First-principles data

[r²SCAN] tetragonal Cu2LaZn2 [I4/mmm], (110) in-plane biaxial strain of +3%, no out-of-plane cell relaxation (remark: without LO-TO splitting): highest Γ-point phonon frequency = 156 cm⁻¹
[PBEsol+DMFT] TiS3 [Cmcm], -1.5% biaxial strain in the (010) plane: calculated bandgap = 0.2 eV; vs measured: unstrained TiS3 (P21/m): band gap 1.07 eV (optical absorption)
[r²SCAN] triclinic F6GaRb3 [P-1] (remark: doubtful): m_h* (harmonic average over directions) = 5.432 m_0
[rVV10] Ge2BiSbS5 [R3m]: C44 = 11.75 GPa, Poisson's ratio from the Hill-averaged bulk and shear moduli = 0.320
[GGA-PBEsol] orthorhombic AuIrPtTi [Pmmm]: volume = 15 Å^3/atom
[PET-OMAD-S (machine-learned potential)] Sn4STe3 [R-3m]: lowest optical phonon frequency at Γ (imaginary shown as negative) = 25.31 cm⁻¹
[GGA-PBEsol] rhombohedral AuIrS2 [R-3m]: lowest optical phonon frequency at Γ (imaginary shown as negative) = 79.09 cm⁻¹, one-third of the trace of the high-frequency dielectric tensor = 12.51, coefficient of linear expansion at room temperature averaged over the three principal axes = 3.182 10⁻⁶/K, CTE perpendicular to c at room temperature = 0.656 10⁻⁶/K, linear thermal expansion coefficient parallel to the c axis at room temperature = 8.233 10⁻⁶/K, Grüneisen parameter at room temperature = 0.634
[MACE-MPA-0 (machine-learned potential)] tetragonal As6Ga7P [I-4m2] (remark: without LO-TO splitting): highest Γ-point phonon frequency = 334 cm⁻¹